* SrLaCuO₄ (space group Cmcm, orthorhombic): MACE-MPA-0 (machine-learned potential) energy relative to the I4mm order 5.458 meV/atom
* ordered Mg₀.₂₅Zn₀.₇₅O (space group P3m1, trigonal), (0001) biaxial strain, ε = +2%: HSE06@PBE computed smallest direct gap 2.985 eV; vs experimental value: Mg0.25Zn0.75O (alloy, P63mc): band gap = 3.83 eV (film, optical absorption)